Calculated properties

## α-quartz silicon dioxide [P3221], (0001) in-plane biaxial strain of -2%
RPBE results
average volume per atom: 13.5 Å³/atom
expt.: unstrained SiO2 (P3121): volume = 12.56 Å³/atom (diffraction)

## GeSiO4 [Cc]
PBE results
average volume per atom: 16.2 Å³/atom